With r2SCAN, we obtain for 3R delafossite CuO2Y ([11-20]–[1-100] shear strain: +3%) (remark: doubtful: differences from other cells or methods may come from unequal k-meshes, smearings or other settings) a mean κ_lat (T = 300 K) of 20.92 W/m-K, a lattice thermal conductivity κ_⊥ (normal to c) at 300 K of 19.08 W/m-K, a c-axis lattice thermal conductivity at 300 K of 24.61 W/m-K and an orientation-averaged phonon thermal conductivity at 300 K for isotopically pure material of 21.29 W/m-K.

With PET-MAD-S 1.6+D3(BJ) (machine-learned potential), we obtain for tetragonal zirconia (-2% uniaxial strain parallel to [001]) a mean κ_lat (T = 300 K) of 6.923 W/m-K, a lattice thermal conductivity κ_⊥ (normal to c) at 300 K of 7.736 W/m-K, a c-axis lattice thermal conductivity at 300 K of 5.297 W/m-K and an orientation-averaged phonon thermal conductivity at 300 K for isotopically pure material of 6.957 W/m-K. Experimentally, unstrained ZrO2 (P42/nmc) has a thermal conductivity of 2.3 W/(m K) (TZP ceramic). Experimentally, unstrained ZrO2 (tetragonal, P42/nmc) has a thermal conductivity of 2.5 W/(m K) (ceramic, 293 K, Y2O3-stabilised (Y-TZP)) and a thermal conductivity of 3 W/(m K) (ceramic, yttria-stabilised (Y-TZP)).

With r2SCAN, we obtain for layered lithium niobite a mean κ_lat (T = 300 K) of 25.06 W/m-K, a lattice thermal conductivity κ_⊥ (normal to c) at 300 K of 34.55 W/m-K and an orientation-averaged phonon thermal conductivity at 300 K for isotopically pure material of 25.55 W/m-K.

Calculations on MgO2Zn [I41/amd] with r2SCAN yield a mean κ_lat (T = 300 K) of 16.21 W/m-K, a lattice thermal conductivity κ_⊥ (normal to c) at 300 K of 16.88 W/m-K and an orientation-averaged phonon thermal conductivity at 300 K for isotopically pure material of 16.44 W/m-K.

Calculations on BeZnSeTe [Pmm2] (+2.4% uniaxial strain along [001]) with r2SCAN yield a mean κ_lat (T = 300 K) of 17.29 W/m-K and an orientation-averaged phonon thermal conductivity at 300 K for isotopically pure material of 18.62 W/m-K.

Calculations on titanium dioxide(H) with r2SCAN (remark: doubtful: two programs disagree under PBEsol) yield a mean κ_lat (T = 300 K) of 5.693 W/m-K, a lattice thermal conductivity κ_⊥ (normal to c) at 300 K of 4.017 W/m-K, a c-axis lattice thermal conductivity at 300 K of 9.044 W/m-K and an orientation-averaged phonon thermal conductivity at 300 K for isotopically pure material of 5.705 W/m-K. In experiments on TiO2 (rutile, P42/mnm), the thermal conductivity is 6.69 W/(m K), the thermal conductivity is 9 W/(m K) (in the basal plane, 273 K) and the thermal conductivity is 12.6 W/(m K) (single crystal, along c, 313 K).

With PET-OMAD-S (machine-learned potential), we obtain for Ba2HfO4 [I4/mmm] a mean κ_lat (T = 300 K) of 3.340 W/m-K, a lattice thermal conductivity κ_⊥ (normal to c) at 300 K of 3.819 W/m-K, a c-axis lattice thermal conductivity at 300 K of 2.382 W/m-K and an orientation-averaged phonon thermal conductivity at 300 K for isotopically pure material of 3.346 W/m-K.

Calculations on OS3Zn4 [P63mc] with PBEsol yield a mean κ_lat (T = 300 K) of 20.58 W/m-K, a lattice thermal conductivity κ_⊥ (normal to c) at 300 K of 19.49 W/m-K, a c-axis lattice thermal conductivity at 300 K of 22.76 W/m-K and an orientation-averaged phonon thermal conductivity at 300 K for isotopically pure material of 21.68 W/m-K.

With PBEsol, we obtain for Cd2Hg2MgSe5 [Imm2] (remark: doubtful) a mean κ_lat (T = 300 K) of 1.308 W/m-K.

Calculations on AlPSi [P3m1] with PET-MAD-S 1.6 (machine-learned potential) yield a mean κ_lat (T = 300 K) of 92.05 W/m-K, a lattice thermal conductivity κ_⊥ (normal to c) at 300 K of 95.59 W/m-K, a c-axis lattice thermal conductivity at 300 K of 84.96 W/m-K and an orientation-averaged phonon thermal conductivity at 300 K for isotopically pure material of 93.64 W/m-K.

With PET-OMat-S (machine-learned potential), we obtain for Ga4N2PAs [I-4] a mean κ_lat (T = 300 K) of 38.03 W/m-K, a lattice thermal conductivity κ_⊥ (normal to c) at 300 K of 39.52 W/m-K, a c-axis lattice thermal conductivity at 300 K of 35.06 W/m-K and an orientation-averaged phonon thermal conductivity at 300 K for isotopically pure material of 39.23 W/m-K.

Calculations on CuAu-I ordered As2GaIn with PET-OMAD-S (machine-learned potential) yield a mean κ_lat (T = 300 K) of 15.41 W/m-K, a lattice thermal conductivity κ_⊥ (normal to c) at 300 K of 15.83 W/m-K, a c-axis lattice thermal conductivity at 300 K of 14.58 W/m-K and an orientation-averaged phonon thermal conductivity at 300 K for isotopically pure material of 15.48 W/m-K. As measured, In0.5Ga0.5As (alloy, F-43m) has a thermal conductivity of 0.05 W/(cm K) (polycrystal, lattice part, minimum of the alloy series).

Calculations on tetragonal hafnium oxide with PBEsol (remark: doubtful: two programs disagree under PBEsol) yield a mean κ_lat (T = 300 K) of 4.706 W/m-K, a lattice thermal conductivity κ_⊥ (normal to c) at 300 K of 5.059 W/m-K and an orientation-averaged phonon thermal conductivity at 300 K for isotopically pure material of 4.710 W/m-K. In the lab, HfO2 (monoclinic, P21/c) shows a thermal conductivity of 1.67 W/(m K) (311 K). In the lab, HfO2 (phase not stated) shows a thermal conductivity of 1.1 W/(m K) (298 K).

With PET-OMat-S+D3(BJ) (machine-learned potential), we obtain for GaAl2N3 [I-4m2] a mean κ_lat (T = 300 K) of 119.9 W/m-K, a lattice thermal conductivity κ_⊥ (normal to c) at 300 K of 141.4 W/m-K and an orientation-averaged phonon thermal conductivity at 300 K for isotopically pure material of 126.1 W/m-K.

With PET-OMat-S (machine-learned potential), we obtain for AlGa2Sb3 [C2221] a mean κ_lat (T = 300 K) of 26.50 W/m-K and an orientation-averaged phonon thermal conductivity at 300 K for isotopically pure material of 26.90 W/m-K.

With PET-OMAD-S (machine-learned potential), we obtain for CdHgS2 [I-42d] a mean κ_lat (T = 300 K) of 1.466 W/m-K, a lattice thermal conductivity κ_⊥ (normal to c) at 300 K of 1.458 W/m-K, a c-axis lattice thermal conductivity at 300 K of 1.480 W/m-K and an orientation-averaged phonon thermal conductivity at 300 K for isotopically pure material of 1.474 W/m-K.

Calculations on CGe5 [I-4m2] with PET-OMAD-S (machine-learned potential) (remark: metallic, and in good metals electrons carry most of the heat; the lattice part leaves out scattering by electrons, so may be too high) yield a mean κ_lat (T = 300 K) of 18.79 W/m-K, a lattice thermal conductivity κ_⊥ (normal to c) at 300 K of 20.87 W/m-K, a c-axis lattice thermal conductivity at 300 K of 14.62 W/m-K and an orientation-averaged phonon thermal conductivity at 300 K for isotopically pure material of 20.62 W/m-K.

With PET-OMAD-S (machine-learned potential), we obtain for MgTe2Zn [P-4m2] (superlattice period 3 + 3) a mean κ_lat (T = 300 K) of 8.640 W/m-K, a lattice thermal conductivity κ_⊥ (normal to c) at 300 K of 9.619 W/m-K, a c-axis lattice thermal conductivity at 300 K of 6.682 W/m-K and an orientation-averaged phonon thermal conductivity at 300 K for isotopically pure material of 8.921 W/m-K.

With r2SCAN, we obtain for Mg3O4Zn [Pmm2] (under an applied pressure of 12 GPa) a mean κ_lat (T = 300 K) of 40.94 W/m-K and an orientation-averaged phonon thermal conductivity at 300 K for isotopically pure material of 43.02 W/m-K.

With PET-OMAD-S (machine-learned potential), we obtain for Mg2SnSiN4 [I-42m] (at 15 GPa) a mean κ_lat (T = 300 K) of 54.14 W/m-K, a lattice thermal conductivity κ_⊥ (normal to c) at 300 K of 58.45 W/m-K, a c-axis lattice thermal conductivity at 300 K of 45.51 W/m-K and an orientation-averaged phonon thermal conductivity at 300 K for isotopically pure material of 60.80 W/m-K.

With PET-OMAD-S (machine-learned potential), we obtain for AlAs3Ga2 [Pmm2] a mean κ_lat (T = 300 K) of 23.17 W/m-K and an orientation-averaged phonon thermal conductivity at 300 K for isotopically pure material of 23.44 W/m-K.

With PET-OMat-S (machine-learned potential), we obtain for barium aluminum niobate [Fm-3m] a mean κ_lat (T = 300 K) of 7.008 W/m-K and an orientation-averaged phonon thermal conductivity at 300 K for isotopically pure material of 7.033 W/m-K.

Calculations on Ba2MgB2O6 [R-3m] with PET-OMAD-S (machine-learned potential) yield a mean κ_lat (T = 300 K) of 2.616 W/m-K, a lattice thermal conductivity κ_⊥ (normal to c) at 300 K of 2.873 W/m-K, a c-axis lattice thermal conductivity at 300 K of 2.103 W/m-K and an orientation-averaged phonon thermal conductivity at 300 K for isotopically pure material of 2.630 W/m-K.

With PET-MAD-S 1.6 (machine-learned potential), we obtain for AsB2P [P3m1] (superlattice period 2 + 2) a mean κ_lat (T = 300 K) of 298.3 W/m-K, a lattice thermal conductivity κ_⊥ (normal to c) at 300 K of 378.8 W/m-K, a c-axis lattice thermal conductivity at 300 K of 137.2 W/m-K and an orientation-averaged phonon thermal conductivity at 300 K for isotopically pure material of 315.8 W/m-K.

Calculations on HfZrO4 [I-4m2] (at 2.5 GPa) with PET-OMat-S (machine-learned potential) yield a mean κ_lat (T = 300 K) of 13.02 W/m-K, a lattice thermal conductivity κ_⊥ (normal to c) at 300 K of 16.16 W/m-K, a c-axis lattice thermal conductivity at 300 K of 6.744 W/m-K and an orientation-averaged phonon thermal conductivity at 300 K for isotopically pure material of 13.10 W/m-K.

Calculations on NaPSr [R-3m] with r2SCAN yield a mean κ_lat (T = 300 K) of 2.477 W/m-K, a lattice thermal conductivity κ_⊥ (normal to c) at 300 K of 2.730 W/m-K, a c-axis lattice thermal conductivity at 300 K of 1.970 W/m-K and an orientation-averaged phonon thermal conductivity at 300 K for isotopically pure material of 2.478 W/m-K.

Calculations on CdHg3MgTe5 [R3m] with r2SCAN (remark: doubtful) yield a mean κ_lat (T = 300 K) of 1.145 W/m-K, a lattice thermal conductivity κ_⊥ (normal to c) at 300 K of 1.335 W/m-K, a c-axis lattice thermal conductivity at 300 K of 0.765 W/m-K and an orientation-averaged phonon thermal conductivity at 300 K for isotopically pure material of 1.151 W/m-K.

With rVV10, we obtain for 1T-hafnium diselenide [P-3m1] a mean κ_lat (T = 300 K) of 5.824 W/m-K, a lattice thermal conductivity κ_⊥ (normal to c) at 300 K of 7.842 W/m-K and an orientation-averaged phonon thermal conductivity at 300 K for isotopically pure material of 5.867 W/m-K.

Calculations on InS [Pnnm] with PET-OMAD-S (machine-learned potential) yield a mean κ_lat (T = 300 K) of 3.927 W/m-K and an orientation-averaged phonon thermal conductivity at 300 K for isotopically pure material of 3.935 W/m-K.

With r2SCAN, we obtain for wurtzite zinc selenide a mean κ_lat (T = 300 K) of 18.02 W/m-K, a lattice thermal conductivity κ_⊥ (normal to c) at 300 K of 17.84 W/m-K and an orientation-averaged phonon thermal conductivity at 300 K for isotopically pure material of 19.07 W/m-K. Experimentally, ZnSe (F-43m) has a thermal conductivity of 18 W/(m K) (300 K, CVD material) and a thermal conductivity of 19 W/(m K) (300 K).

With PET-OMat-S+D3(BJ) (machine-learned potential), we obtain for GaIn2N3 [P-3m1] a mean κ_lat (T = 300 K) of 4.168 W/m-K, a lattice thermal conductivity κ_⊥ (normal to c) at 300 K of 4.041 W/m-K, a c-axis lattice thermal conductivity at 300 K of 4.422 W/m-K and an orientation-averaged phonon thermal conductivity at 300 K for isotopically pure material of 4.172 W/m-K.

With r2SCAN, we obtain for MgSe2Zn [P-4m2] a mean κ_lat (T = 300 K) of 15.69 W/m-K, a lattice thermal conductivity κ_⊥ (normal to c) at 300 K of 16.36 W/m-K, a c-axis lattice thermal conductivity at 300 K of 14.34 W/m-K and an orientation-averaged phonon thermal conductivity at 300 K for isotopically pure material of 16.77 W/m-K.